Ca5Ag3 (I4/mcm): theory against experiment

Volume. In the lab it is 30.32 Å³/atom (diffraction). Calculations give 29.97 Å³/atom with PBE, 29.57 Å³/atom with r2SCAN and 29.07 Å³/atom with r²SCAN+rVV10.